DFT results

PBEsol predicts that tetragonal PbTiO3 (P4mm, no. 99) has an average volume per atom of 12.6 Å3/atom. In experiments on it, the volume is 12.67 Å³/atom (158 K, diffraction).
MACE-MPA-0 (machine-learned potential) predicts that Pd2Au2In3Sn (Amm2, no. 38) (-1.2% uniaxial strain along [001]) has an average volume per atom of 20.5 Å3/atom.
MACE-MPA-0 (machine-learned potential) gives HfWCSi (R3m, no. 160) (-2% uniaxial strain along [1-100]) an average volume per atom of 14.0 Å3/atom.
PBEsol predicts that Pt2SbAs (P-6m2, no. 187) (+1% biaxial strain in the (0001) plane) has an average volume per atom of 19.4 Å3/atom.
LDA gives Ni4GeSi3 (Pm, no. 6) (+1.5% uniaxial strain along [100]) an average volume per atom of 11.8 Å3/atom.
r2SCAN gives cubic TaC an average volume per atom of 11.1 Å3/atom. In the lab, it shows a volume of 11.04 Å³/atom (diffraction).
PBEsol predicts that Ge3Sn (Cmmm) has an average volume per atom of 21.1 Å3/atom.
r2SCAN gives NbH (I4/mmm) (-0.75% biaxial strain in the (001) plane) an average volume per atom of 10.0 Å3/atom.